First-principles data

* TaNbMo2P4 in Amm2, W substitutional on Mo (WMo) (site 1 of 2), 1 in 6: DFT (r2SCAN) substitutional energy 0.43 eV
* SnPtSSe3, sheet: DFT (LDA) (remark: doubtful) E_vac − E_VBM 5.79 eV
* Mo3TeSe5, isolated sheet: PW91 (remark: doubtful) electron affinity χ 3.64 eV
* SnSi5C6 in P3m1, Ga substitutional on Si (GaSi) (site 2 of 5), 1 in 20: DFT (PBEsol) lattice constant a 3.158 Å, c-axis length 15.65 Å, mean distance between the dopant and its 4 nearest neighbours 2.002 Å, per-atom volume change ΔV/V_0 0.389 %
* CdHg2Te3 in P3m1, Br substitutional on Te (BrTe) (next to 4 Hg), 1 in 12: DFT (r2SCAN) (remark: doubtful) substitutional energy -0.01 eV
* Pd2Au3Ag in C2/m, (100) surface, 9.3 Å film: DFT (LDA) density of electronic states g(E) within roughly 0.2 eV on either side of the Fermi level 0.356 states/eV per atom
* RhIrO4(010) surface in Cmmm, 12.9 Å film: PW91 vacuum work function 6.33 eV
* Sn2CdSeTe2 in P3m1, Cl substitutional on Se (ClSe), 1 in 4: DFT (r2SCAN) substitutional energy -0.22 eV
* C49 titanium disilicide(001) surface in Cmcm, 8.8 Å film: DFT (LDA) mean NN distance 2.447 Å, distance between the top and bottom atomic planes of the slab 7.290 Å, shortest interatomic distance 2.348 Å
* ScTaRuFe(110) surface in P4mm, 8.7 Å film: DFT (PBEsol) vacuum work function 4.39 eV
* CsBr in I4/mmm, Se substituting for Br, under -1.5% of biaxial strain in the (001) plane, 1 in 16: PET-OMat-S (machine-learned potential) substitutional energy 2.66 eV
* Hf2ZrCN2 in P-3m1, neutral Zr vacancy, 24-atom cell, from the pure elements: MACE-MPA-0 (machine-learned potential) E_form 3.10 eV
* NbMo2ReS8 in Pm, isolated sheet, 1 layer: PBE+D3(BJ) energy of cleavage 0.54 J m⁻²
* Ba3SrF8 in Pm-3m: PET-MAD-S 1.6+D3(BJ) (machine-learned potential) v_t (polycrystal) 2.511 km s⁻¹, Θ_D (elastic) 314.6 K
* tetragonal molybdenum monoboride: DFT (LDA) cell volume per atom 10.0 Å³/atom; vs experimental value: volume 10.23 Å³/atom (diffraction)
* ZnSiN2 in R3m, Al substituting for Si, 1 in 7: optB88-vdW (remark: doubtful: it includes the strain energy of another functional's geometry) substitutional energy -1.12 eV